Calculated properties

* rhombohedral MgRuAs2 (R3m): PET-OMat-S (machine-learned potential) (remark: without LO-TO splitting) top zone-centre optical mode 271 cm-1
* Pt4Ni4Ge3Si5 (Pm), +3.6% uniaxial strain along [010]: PBEsol unit-cell parameter a 5.336 Å, b 3.626 Å, lattice parameter c 11.56 Å, volumetric mass density 10.20 g cm⁻³, average nearest-neighbor distance ⟨d_NN⟩ 2.358 Å, d_min(Ni–first shell) 2.294 Å
* cubic Cu2O (Pn-3m), +2.4% biaxial strain in the (001) plane: PBEsol+D3(BJ) orientationally averaged effective hole mass (harmonic average) 0.397 m0, strain-induced change in total energy -0.070 meV/atom, average in-plane normal stress (+ tensile, − compressive) 0.061 GPa; vs experiment: unstrained Cu2O (Pn-3m): hole mass 0.58 m_e (cyclotron resonance)
* Ta2Nb2AsBi3 (C2), +1% biaxial strain in the (001) plane: LDA (remark: doubtful) strain-induced change in total energy 3.822 meV/atom
* monoclinic HfPdSe4 (P2/m): LDA calculated bandgap energy 0.00 eV
* rhombohedral Hg6SSe5 (R3): optB88-vdW average volume per atom 30.0 Å3/atom
* tetragonal SrCu2O2 (I41/amd), +1.6% biaxial strain in the (001) plane: PBE static dielectric constant 20.1
* tetragonal Ba3ZrHf2O9 (P4/mmm), -0.5% biaxial strain in the (001) plane: PBEsol lowest zone-center optical phonon frequency (negative if imaginary) 68.67 cm-1, mean clamped-ion dielectric constant 4.796, isotropically averaged refractive index n(λ → ∞) 2.190, n_e − n_o -0.004
* Sn2Ge5Si5 (Pm): GFN1-xTB (tight binding) (remark: without LO-TO splitting) top zone-centre optical mode 412 cm-1
* hexagonal Sn (P63/mmc): PET-OMat-S (machine-learned potential) B_0 35 GPa; vs experiment: Sn (tetragonal, I41/amd): bulk modulus 55.4 GPa (298 K)
* β-InSe (P63/mmc): HSEsol calculated minimum vertical band gap 1.009 eV; vs experiment: band gap 1.27 eV (300 K, optical absorption)
* cubic GaAlO3 (Pm-3m): PBEsol volumetric mass density 4.996 g cm⁻³, average nearest-neighbor distance ⟨d_NN⟩ 1.969 Å, unit-cell parameter a 3.637 Å, average of the 12 shortest interatomic distances from the Ga site 2.571 Å
* simple cubic Bi: WC average volume per atom 33.6 Å3/atom; vs experiment: Bi (R-3m): volume 35.07 Å³/atom (78 K, diffraction)
* LuYO3 (P3m1), +0.5% uniaxial strain along [11-20]: AM05 average volume per atom 12.8 Å3/atom
* tetragonal KNaPdH4 (I-4m2): PET-OMAD-S (machine-learned potential) lowest zone-center optical phonon frequency (negative if imaginary) 87.12 cm-1
* orthorhombic CdZn9 (Amm2), -1.5% biaxial strain in the (001) plane: PBEsol average in-plane normal stress (+ tensile, − compressive) -0.805 GPa
* tetragonal Pb3ZrTi2O9 (P4mm): PBE (remark: doubtful: it relaxed to a cell whose proportions differ from the given one's by over 8%) average volume per atom 14.4 Å3/atom
* trigonal Sb4Al2P3As3 (P3m1), at 3 GPa: PBE+D3(BJ) unit-cell parameter a 3.790 Å, lattice parameter c 24.29 Å, volumetric mass density 4.718 g cm⁻³, average nearest-neighbor distance ⟨d_NN⟩ 2.505 Å, d_min(Sb–first shell) 2.595 Å, longest Sb–neighbour distance in the first coordination sphere 2.680 Å
* rhombohedral YAlO3 (R-3c), started as R3c: PBE ΔH_f -3.28 eV/atom; vs experiment: YAlO3 (perovskite, Pnma): formation enthalpy -1813.4 kJ/mol (298 K)
* CuZr (Cmcm), -1.5% biaxial strain in the (100) plane: EAM (force field) (remark: doubtful: it relaxed to a cell whose proportions differ from the given one's by over 8%) average volume per atom 17.9 Å3/atom
* orthorhombic BaMgTe2O7 (Ama2), -1.5% uniaxial strain along [100]: HSE06@PBE calculated bandgap energy 3.84 eV
* hexagonal LaPt5 (P6/mmm), -1.6% uniaxial strain along [1-100]: PET-OMAD-S (machine-learned potential) average volume per atom 18.3 Å3/atom; vs experiment: unstrained LaPt5 (P6/mmm): volume 18.42 Å³/atom (diffraction)
* tetragonal Pb2SSe (P4/nmm), at 1.5 GPa: rVV10 unit-cell parameter a 4.300 Å, lattice parameter c 12.18 Å, volumetric mass density 7.747 g cm⁻³, average nearest-neighbor distance ⟨d_NN⟩ 2.996 Å, minimum distance from Pb to any other atom 2.970 Å
* monoclinic InAl3O6 (Cm): PBEsol calculated minimum vertical band gap 3.397 eV